{"compound": "Th2CrN4(110) slab", "space_group": "I4/mmm", "method": "DFT (r2SCAN)", "surface energy [J/m2]": 1.4}
{"compound": "MgEuCsF6", "space_group": "Imma", "method": "the Hubbard-I limit (on PBEsol, with multiplets scaled to measurement)", "charge-transfer energy from the filled bands to the 4f shell [eV]": 4.53, "valence of the lanthanide in the Hubbard-I limit": 3}
{"compound": "Cr4GdNaS8", "space_group": "Pmn21", "method": "DFT (r2SCAN)", "remark": "the magnetic order is undecided", "largest atomic moment [μB]": 6.96, "magnetisation [T]": 0.23, "lead of parallel spins over the best other order [meV per magnetic atom]": 0.0}
{"compound": "TiInF4", "space_group": "Pnma", "method": "r2SCAN+U", "volume [Å³/atom]": 16}
{"compound": "In9B", "space_group": "P-1", "method": "DFT (r2SCAN)", "density [g/cm³]": 6.95, "cohesive energy [eV/atom]": 2.75, "states at Fermi level [per eV per atom]": 0.35}
{"compound": "RbNiO2", "space_group": "P-1", "method": "DFT (r2SCAN)", "largest atomic moment [μB]": 0.73, "magnetisation [T]": 0.00, "lead of parallel spins over the best other order [meV per magnetic atom]": -14}
{"compound": "Sr2C2S", "space_group": "R-3m", "method": "r2SCAN+rVV10", "theoretical band gap [eV]": 3.0}
{"compound": "AgZnBSe3", "space_group": "I-42d", "method": "r2SCAN+rVV10", "density [g/cm³]": 5.80, "energy above competing phases [meV/atom]": 72, "cohesive energy [eV/atom]": 3.53}
{"compound": "chalcopyrite ZnSiN2", "method": "hybrid DFT (HSE06)", "theoretical least direct gap [eV]": 4.77}
{"compound": "Ga2SiO3", "space_group": "P21", "method": "DFT (r2SCAN)", "theoretical band gap [eV]": 0.0}
{"compound": "IrCrSi2", "space_group": "Pm-3m", "method": "DFT (r2SCAN)", "volume [Å³/atom]": 12}
{"compound": "Be3Sb2P4", "space_group": "P-1", "method": "r2SCAN+rVV10", "volume [Å³/atom]": 19}
{"compound": "BeMn6Nb6Si5", "space_group": "P-62m", "method": "DFT (r2SCAN)", "density [g/cm³]": 6.67, "energy above competing phases [meV/atom]": 13, "cohesive energy [eV/atom]": 5.27, "states at Fermi level [per eV per atom]": 0.30}
{"compound": "In3C2", "space_group": "Pmma", "method": "DFT (r2SCAN)", "magnetic moment [μB/atom]": 0.0}
{"compound": "VAuCl6", "space_group": "R-3", "method": "r2SCAN+U+rVV10", "density [g/cm³]": 3.73, "energy above competing phases [meV/atom]": 34}
{"compound": "Ti2CrAl5", "space_group": "P4/mmm", "system": "(112) surface", "method": "DFT (r2SCAN)", "surface energy [J/m2]": 1.5}